Simulation summary

[MACE-MPA-0 (machine-learned potential)] FeIr4In3 (P4/mmm), +1.2% biaxial strain in the (001) plane: cell volume per atom = 16.4 A^3/atom
[rVV10] Mn2GeCl6 (C2/m), spins parallel: cell volume per atom = 23.9 A^3/atom
[vdW-DF2] Hf₄Se₅S₃ (Pm): cell volume per atom = 27.1 A^3/atom
[SCAN+rVV10] fluorite calcium fluoride, biaxial ε∥ = +3%, (110) plane: cell volume per atom = 13.8 A^3/atom; vs experiment: unstrained CaF2 (Fm-3m): volume = 13.58 Å³/atom (diffraction)
[MACE-MPA-0 (machine-learned potential)] RuSr₃O₆ (C2/m): cell volume per atom = 15.2 A^3/atom
[mBEEF] Li8Sn (I4/mmm): cell volume per atom = 18.0 A^3/atom
[DFT (PBEsol)] Al₃Ir₂RuSc₃ (P6̄2m), -2.4% [0001] uniaxial strain: cell volume per atom = 16.2 A^3/atom
[DFT (r2SCAN)] CuSrTeO₆ (P3̄1c), biaxial ε∥ = +2.4%, (0001) plane: cell volume per atom = 13.9 A^3/atom
[PET-OMAD-S (machine-learned potential)] Hf₂Si₃Ge (Amm2): cell volume per atom = 16.3 A^3/atom
[DFT (r2SCAN)] Pd₂Cs₄Te₃Se (Pm): cell volume per atom = 37.1 A^3/atom
[r2SCAN+rVV10] Pt₂Hf₂S₃Se₅ (Pm): cell volume per atom = 22.4 A^3/atom
[DFT (PBEsol)] K2Au2TiTe4 (C222): cell volume per atom = 29.8 A^3/atom
[HSE06+D3] In3GaSe3S (Cm), +1% biaxial strain in the (100) plane: cell volume per atom = 28.4 A^3/atom
[optB88-vdW] shandite-type Pb₂Rh₃S₂: cell volume per atom = 19.9 A^3/atom
[PET-OMat-S (machine-learned potential)] Li2BaSiO4 (I-42m), +2% biaxial strain in the (100) plane: cell volume per atom = 13.0 A^3/atom; vs experiment: unstrained Li2BaSiO4 (P63cm): volume = 12.55 Å³/atom (298 K, diffraction)
[DFT (PBEsol)] CdPb₂SSe₂ (I4mm), biaxial ε∥ = +1.6%, (001) plane: cell volume per atom = 26.2 A^3/atom
[DFT (r2SCAN)] Nb₃TaB₄ (Pm3̄m), -1.6% [110] uniaxial strain: cell volume per atom = 12.1 A^3/atom
[PET-OMat-S (machine-learned potential)] AgCo₄WNb₂ (Pmmm): cell volume per atom = 13.8 A^3/atom
[r2SCAN+D3(BJ)] RuOCl₂ (Immm): cell volume per atom = 18.3 A^3/atom
[DFT (PBEsol)] MnCdS₂ (Cm), biaxial ε∥ = +1%, (100) plane: cell volume per atom = 22.5 A^3/atom
[PET-OMAD-S+D3(BJ) (machine-learned potential)] dreyerite (bismuth vanadate), +2.25% [001] uniaxial strain: cell volume per atom = 14.1 A^3/atom; vs experiment: unstrained BiVO4 (I41/amd): volume = 14.63 Å³/atom (diffraction)
[DFT (PBEsol)] Au₂LaSbAs (P4/nmm): cell volume per atom = 22.9 A^3/atom
[DFT (r2SCAN)] Rb2FeF5 (P4/mmm): cell volume per atom = 18.9 A^3/atom; vs experiment: Rb2FeF5 (Pnma): volume = 16.48 Å³/atom (diffraction)
[MACE-MPA-0 (machine-learned potential)] Cu₂Pt₆Ca₃Ba (R3m): cell volume per atom = 19.3 A^3/atom
[rSCAN] Cs2LiCoC6N6 (Fm-3m): cell volume per atom = 17.8 A^3/atom
[PBEsol+D3] K₂CN₂ (potassium cyanamide) (I4/mmm): cell volume per atom = 23.1 A^3/atom
[DFT (PBEsol)] Y5Mo2O12 (C2/m), -1.5% uniaxial strain along [100]: cell volume per atom = 12.9 A^3/atom; vs experiment: unstrained Y5Mo2O12 (C2/m): volume = 13.10 Å³/atom (diffraction)
[DFT (PBEsol)] Co₃Pt₂ (P3̄m1): cell volume per atom = 14.3 A^3/atom
[r2SCAN+rVV10] MoNbTi₂S₈ (Pmm2), +1% [100] uniaxial strain: cell volume per atom = 19.2 A^3/atom
[r2SCAN+D3(BJ)] RuO4 (C2/c), at 6 GPa: cell volume per atom = 12.1 A^3/atom
[optPBE-vdW] GdPd2Si2 (I4/mmm), -1.5% uniaxial strain along [001]: cell volume per atom = 17.6 A^3/atom
[rev-vdW-DF2] SnSe2 (P21/c): cell volume per atom = 30.2 A^3/atom; vs experiment: SnSe2 (P-3m1): volume = 25.73 Å³/atom (diffraction)